Calculated properties

Formula  Symmetry  System  Functional  Remark  Calculated energy band gap [eV]  measured
scheelite-type WPbO4  I41/a  with r2SCAN cell and atomic positions  r2SCAN0  -  5.40  band gap = 4.7 eV (thermoluminescence and photocurrent)
tetragonal BiOI  P4/nmm  -  HSE  it relaxed far from the starting structure  2.31  band gap = 1.8 eV (PbFCl type, approximate)